Sr2CdPBi (space group P21/m) by HISS -> calculated smallest direct gap 0.752 eV, hole mass (harmonic mean over directions) 0.124 m_e
AlB2N2P (space group P3m1) by OFR2 -> calculated smallest direct gap 1.209 eV
In2B3N5 (space group I-4m2) by hybrid DFT (HSE06) -> calculated smallest direct gap 1.700 eV
WSe2 (space group P-6m2), at 8 GPa by GW (G0W0 from PBEsol) -> calculated smallest direct gap 2.404 eV; vs observed: WSe2 (P63/mmc): smallest direct gap = 1.69 eV (as the energy of the A exciton, extrapolated to 0 K, by reflectance contrast spectroscopy, on a flake 20 nm thick)